cubic diamond (C), In substitutional (InC), charge +1, 2 unpaired electrons, no free-carrier scattering, 1e20 defects/cm³; r2SCAN + T-matrix and Boltzmann transport (remark: this method missed its lab check on dopants that give free carriers; leaves out scattering by the defect's spin or reorientation; rough, as its spin state depends on the k-points); average inverse relaxation time for phonon-defect scattering at 4 THz: 21 ns⁻¹; average inverse relaxation time for phonon-defect scattering at 6 THz: 650 ns⁻¹; average inverse relaxation time for phonon-defect scattering at 8 THz: 100 ns⁻¹; average inverse relaxation time for phonon-defect scattering at 12 THz: 210 ns⁻¹; average inverse relaxation time for phonon-defect scattering at 16 THz: 190 ns⁻¹; average inverse relaxation time for phonon-defect scattering at 24 THz: 150 ns⁻¹
unsupported 3-cation-layer Hf0.5Zr0.5O2 (110) slab cleaved from the centrosymmetric orthorhombic Pbcn phase, indexed on a 5.0 × 5.7 × 5.2 Å cell, Hf and Zr in alternate planes, bare; one-shot HSE06 on r2SCAN+rVV10 orbitals and geometries (remark: this method missed its lab check; the k-mesh can miss a band edge); ionisation energy from the bulk band edge (mean of both faces): 7.69 eV
cubic TaC [Fm-3m], randomly distributed W_Ta substitutional defects, 12.0 per 100 lattice sites, or 24% of the Ta sites; DFT (PBEsol); closest W···W contact: 2.83 Å; closest W···Ta contact: 2.97 Å; closest W···C contact: 2.08 Å; closest Ta···Ta contact: 3.06 Å; closest Ta···C contact: 2.15 Å; closest C···C contact: 2.96 Å
AlBrI2 adsorbed on the Al-terminated (110) surface of γ-TiAl; r2SCAN+rVV10//rev-vdW-DF2 (remark: the same calculation in rev-vdW-DF2 missed its lab check; some starts fell apart, so it may be short-lived; the slab's lower magnetic state isn't used); adsorption energy E_ads (negative = bound): -2.37 eV; formation energy w.r.t. Al(s) + HBr(g) + HI(g) + H2(g): -5.30 eV
gaseous Al(CH3CH(CH2)CH3)Cl2, 10 Pa in 100 Pa of N2; unimolecular rate theory on CCSD(T)//PBE0-D3(BJ) (remark: the same calculation in ωB97M-V missed its lab check on main-group rates); common logarithm of the total one-step unimolecular decomposition rate constant, in s⁻¹, at 100 °C: -5.6; common logarithm of the total one-step unimolecular decomposition rate constant, in s⁻¹, at 200 °C: -1.8; common logarithm of the total one-step unimolecular decomposition rate constant, in s⁻¹, at 300 °C: 0.7; common logarithm of the total one-step unimolecular decomposition rate constant, in s⁻¹, at 400 °C: 2.5; temperature where the summed rate of all one-step unimolecular decomposition channels equals 0.01 s⁻¹: 195 °C
polar orthorhombic (Pca21) HfO2 with Sr on 3.12% of the cation sites and compensating vacancies on 1.56% of the O sites, (111) film at +3% biaxial strain, one quasi-random Hf31SrO63 cell, uniform polarization reversal with oxygen crossing the cation planes, through Pbcm; HSE06 on r2SCAN+rVV10 geometries (remark: not checked against measurements); ferroelectric switching energy barrier: 196.3 meV per formula unit
4H-SiC [P6_3mc], missing Si atom neighboring O at an interstitial site (v_Si–O_i), 4H polytype, charge -1, spin 1/2, on the hexagonal site of Si, about Cs symmetry, nucleus: C with 3 Si at 1.82 to 1.84 Å, with the most spin; DD-PBE0 on HSE06 geometries; carbon-13 contact hyperfine coupling: 111 MHz; anisotropic ¹³C HFC A_aniso (A∥ = A_iso + 2A_aniso): 59.1 MHz; Voronoi spin population of the atom: 0.642 electrons
Si(100)-(2×1), with one H on each dimer atom, etch step (*Si)2(*SiH)GeF + HF(g) → (*Si)(*SiH)GeF2 + *SiH (HF breaking the Ge-Si back bond; Ge in place of the reacting Si atom), 1.18 nm² cell; RPBE//r2SCAN+rVV10 (remark: not checked against measurements); ΔE_ads before reaction (negative if bound): -0.19 eV; ΔE from the separated reactants to the product: 0.38 eV
SiClF3(ads) → SiClF2(ads) + F(ads) on Si-terminated NiSi2(111); rev-vdW-DF2 (remark: this method missed its lab check); reaction barrier measured from the adsorbed reactant: 0.95 eV; saddle-point energy with respect to the gaseous reactant: 0.69 eV
wz-Al0.75Sc0.25N:Ca,Hf with 8.33% Ca and 8.33% Hf as percentages of all cation sites, stress-free, one quasi-random Al28Sc12Hf4Ca4N48 cell, single domain; r2SCAN+rVV10 (remark: not checked against measurements); elastic tensor component C11: 276 GPa; elastic tensor component C12: 148 GPa; elastic tensor component C13: 130 GPa; elastic tensor component C33: 191 GPa; elastic tensor component C44: 94 GPa
cubic Al(1 0 0) [Fm-3m], unreconstructed; DFT (PBEsol) (remark: not checked against measurements); electron work function: 4.32 eV [expt.: work function 4.2 eV (single crystal, (100) face, photoelectric)]
cobalt-doped tetragonal Hf0.5Zr0.5O2 (space group P42/nmc) with Co on 9.38% of its cation sites and compensating vacancies on 4.69% of its O sites, stress-free, one quasi-random Zr15Hf14Co3O61 cell; HSE06 on r2SCAN+rVV10 geometries (remark: not checked against measurements); HOMO offset relative to the polar orthorhombic Pca2_1 phase, with levels aligned at the anions: -0.09 eV; CBM relative to the polar Pca21 phase's CBM, anion-aligned: 0.61 eV
elementary step cyclo[CH2CH2CH2CH2CH2CH2]_ads → cyclo[CH2CH2CH2CH2CH2CH]_ads + H_ads at the Al-terminated Al3Ti(110) surface; harmonic transition-state theory on r2SCAN+rVV10//rev-vdW-DF2 (remark: the same calculation in rev-vdW-DF2 missed its lab check on barriers); log10 of the rate constant of the forward reaction in s⁻¹ at 200 °C: -3.9; log10 of the rate constant of the forward reaction in s⁻¹ at 300 °C: -1.1; log10 of the rate constant of the forward reaction in s⁻¹ at 400 °C: 1.0; log10 of the reverse rate constant in s⁻¹ at 300 °C, per site at unit coverages: 4.1; log₁₀ of the surface reaction probability per collision from the gas phase at 300 °C: -13.1
Ru adatom on pseudomorphic 2 ML Ni/Cu(100); transition-state theory on r2SCAN+rVV10 with PBEsol's prefactor (remark: not checked against measurements; the added element's arrangement is assumed; the prefactor is assumed, and may be tenfold off); exchange frequency per pathway with a surface atom at 25 °C: 0.0054 s⁻¹; exchange frequency per pathway with a surface atom at 100 °C: 5.0 s⁻¹; exchange frequency per pathway with a surface atom at 250 °C: 12000 s⁻¹; exchange frequency per pathway with a surface atom at 400 °C: 880000 s⁻¹
gaseous CF2O, 10 Pa in 100 Pa of N2; unimolecular rate theory on r2SCAN-D4//PBE0-D3(BJ) (remark: the same calculation in ωB97M-V missed its lab check on main-group rates); log10 of an upper bound on the total one-step unimolecular decomposition rate in s⁻¹ at 100 °C: -56.8; log10 of an upper bound on the total one-step unimolecular decomposition rate in s⁻¹ at 200 °C: -42.2; log10 of an upper bound on the total one-step unimolecular decomposition rate in s⁻¹ at 300 °C: -32.7; log10 of an upper bound on the total one-step unimolecular decomposition rate in s⁻¹ at 400 °C: -26.1
the gas-phase reaction SiBr4 → SiBr3 + Br; PBE0-D3(BJ); d_reactant(Si-Br), leaving ligand: 2.192 Å; overall Wiberg-Mayer bond order between the leaving ligand and the rest of the complex: 0.93; relaxed force constant of the dissociating bond: 240 N/m; total Bader charge of the departing ligand in the reactant complex: -0.67 e; electronic dissociation energy to unrelaxed fragments: 373 kJ/mol
CH3C(CH3)N(ads) → CH3C(CH2)N(ads) + H(ads) on Si-terminated CoSi2(111); harmonic transition-state theory on r2SCAN+rVV10//rev-vdW-DF2 (remark: the same calculation in rev-vdW-DF2 missed its lab check on barriers); log10 of the rate constant of the forward reaction in s⁻¹ at 200 °C: -1.6; log10 of the rate constant of the forward reaction in s⁻¹ at 300 °C: 0.8; log10 of the rate constant of the forward reaction in s⁻¹ at 400 °C: 2.5; log10 of the reverse rate constant in s⁻¹ at 300 °C, per site at unit coverages: -0.2
methylated amorphous SiO2 (a model of SiOCH), with 2.8 Si-CH3 and 1.4 OH per nm², reaction O-H* + CoCp2 → O-Co(C5H5)* + CpH (CoCp2 = bis(cyclopentadienyl)cobalt) at a full inhibitor layer of (dimethylamino)trimethylsilane (bound by SiMe3(NMe2) + H* → SiC3H9* + C2H7N; 0.7 per nm²), 1.45 nm² cell, gas at 10 Pa; transition-state theory on optB88-vdW//r2SCAN+rVV10 (remark: not checked against measurements; one patch of a glass that a learned potential made; the slab may have a lower form; with estimated vibrations); Ea(from adsorbed state, 250 °C) in the Arrhenius rate law: 1.53 eV; decadic logarithm of the rate coefficient in s⁻¹ for reaction out of the adsorbed state at 250 °C: -2.7; log kb (base 10, backward reaction, s⁻¹) at 250 °C: 6.8; Arrhenius activation energy for desorption of the gaseous product at 250 °C: 1.16 eV; decadic logarithm of the rate constant for release of the gaseous product from the surface in s⁻¹ at 250 °C: 8.0; log10 of the reaction probability per impingement at T = 250 °C: -12.5
a single Ru adatom on two layers of pseudomorphic Ru on Rh(111); DFT (PBEsol) (remark: the same calculation in r2SCAN+rVV10 missed its lab check on metal adatoms; the added element's arrangement is assumed); Ead, free-atom reference (negative for exothermic adsorption): -6.196 eV
hydroxylated m-HfO2(-111) with 2.3 terminal and 2.3 bridging OH groups per nm², band of the antisymmetric W-F stretch of F bonded to W (one mode per cell) at the reacting site after the step O-H* + WF6 → O-WF5* + HF, 1.3 nm² cell; r2SCAN+rVV10 (remark: not checked against measurements; the product may have lower forms); IR intensity per cell with the field normal to the surface: 0.2 km/mol
SiH4 on pristine rutile-type GeO2(110), coverage 0.93 per nm², reacted: split into SiH3 (on O) and H (on Ge), 1 Si-H bond opened; r2SCAN+rVV10 (remark: not checked against measurements; depends on the slab's thickness; other products may be lower); adsorption energy with surface reaction, referenced to the gas-phase molecule (exothermic negative): -1.92 eV
gas-phase reaction MoEt5 → MoEt4 + Et; a collision-limit estimate on r2SCAN-D4//PBE0-D3(BJ) (remark: not checked against measurements; at the collision or kT/h limit); log10(k∞,max/s⁻¹) at 400 °C: 13.1
one Pd atom on defect-free freestanding single-layer 1T-SnS2; rev-vdW-DF2 on r2SCAN+rVV10 geometries (remark: the same calculation in r2SCAN+rVV10 missed its lab check); binding energy at the global-minimum site with respect to the free atom, positive if bound: 3.33 eV; ETS − E_free atom for penetration through the sheet: -1.30 eV
orthorhombic GeSe, As substituting for Ge (AsGe); G0W0@r2SCAN + r2SCAN+rVV10 relaxation energies (remark: not converged with the cell's size; not checked against measurements); (1+/1-) CTL above the VBM: 1.02 eV
amorphous InGaZnO4 of low density (4.75 g/cm³), O atom (bonded to 2 In and 1 Ga; to 3 In and 1 Ga without the defect; 2.51 Å from the defect) at an O vacancy holding two H (charge +2; as one H on metal and a hydroxyl; the missing O was bonded to 2 In and 1 Ga; nearest metals Ga at 1.7 Å, In at 2.0 Å, In at 2.3 Å, In at 3.6 Å and Zn at 4.6 Å); DFT (r2SCAN) (remark: such values missed their lab check; a learned potential made the glass); NQCC C_Q for ¹⁷O: 5.56 MHz; EFG tensor asymmetry: 0.60
gas-phase dissociative electron attachment e⁻ + NEtMe2 → NEtMe + CH3⁻, parent molecule: ethyldimethylamine; B2GP-PLYP-D3(BJ)//ωB97X-D3(BJ) (remark: not checked against measurements); 0 K thermochemical threshold energy: 3.20 eV
one Zn atom on a free-standing octahedral (1T) PtSe2 monolayer missing one Se atom from the upper face and a nearest Se atom from the lower face; RPBE on r2SCAN+rVV10 geometries (remark: the same calculation in r2SCAN+rVV10 missed its lab check); binding energy at the global-minimum site with respect to the free atom, positive if bound: 0.96 eV; ETS − E_free atom for penetration through the sheet: -0.29 eV; energy change from an adatom on the pristine sheet to the most stable site: -1.43 eV; transition-state energy for passing through the sheet, relative to an adatom on the pristine sheet: -0.77 eV
solid Ga2(C2H4S2)2(Me)2 (C2H4S2 has SMILES [S-]CC[S-]), molecular crystal, space group P-1, 1 formula unit per primitive cell; rev-vdW-DF2 (remark: this method missed its lab check on differences between like compounds; melting and decomposition are ignored; this method overstates metal-organics' vapor pressures, on average over tenfold; a free molecule has an imaginary mode; this functional's sublimation energies depend on the pseudopotentials); common logarithm of the equilibrium vapor pressure in Pa at 25 °C: -5.4; common logarithm of the equilibrium vapor pressure in Pa at 125 °C: 0.1; common logarithm of the equilibrium vapor pressure in Pa at 175 °C: 1.9; common logarithm of the equilibrium vapor pressure in Pa at 225 °C: 3.4; temperature at which the vapour pressure of the solid reaches 1 Torr: 455 K
SiO2 on Si(001), model 3, Si dangling bond (backed by three Si, a model of the Pb1 centre) near the interface, 1.0 Å into the Si from interface 1, total charge 0, reaction: Si• + H2 → Si-H + H; LC-ωPBE (remark: one path at one site in one model; the same calculation in HSE06 missed its lab check); formation energy of the initial state from the neutral dangling bond and gas-phase H2: 0.14 eV; apparent activation energy relative to the separated neutral dangling bond and gas-phase H2: 1.33 eV; energy of the final state with respect to the neutral dangling bond plus free H2: 1.14 eV; ΔE_rxn (separated reactants → separated products): 1.11 eV
the gas-phase reaction TiCl4(OMe2) → TiCl4 + Me2O; a collision-limit estimate on PBE0-D3(BJ) (remark: not checked against measurements; at the collision or kT/h limit); log10(k∞,max/s⁻¹) at 200 °C: 13.0
splitting of the Ge-Ge bond by aqueous F⁻ in the GeF3-GeH3 cluster representing germanium, 3 further explicit waters, etchant at 1 mol/L, associative path; ωB97M-V/SMD//B3LYP-D4 (remark: this method missed its lab check); reactant complex (RC) electronic energy relative to infinitely separated reactants: -25.0 kJ/mol; electronic energy of the first intermediate (adduct) relative to the separated reactants: -81.0 kJ/mol; ΔEel(TS2, Ge–O formation) vs. separated reactants: -65.4 kJ/mol; E_elec rel. to isolated reactants (2nd intermediate, adduct): -74.3 kJ/mol; electronic energy of the third transition state relative to the separated reactants (Ge-Ge breaks and H transfer): 69.4 kJ/mol; electronic energy of the third intermediate relative to the separated reactants (with the bond broken and a new group on the center): 62.7 kJ/mol
aqueous equilibrium [Sc(NH3)(H2O)7]³⁺ ⇌ [Sc(NH3)(OH)(H2O)4]²⁺ + 2 H2O + H⁺; r2SCAN-D4/SMD//B3LYP-D4 with no outer waters and a literature proton hydration energy (remark: the same calculation in ωB97M-V/SMD missed its lab check; the method's mean absolute error on like measurements is 4.0 log units); −log₁₀ Ka (T = 25 °C): -2.5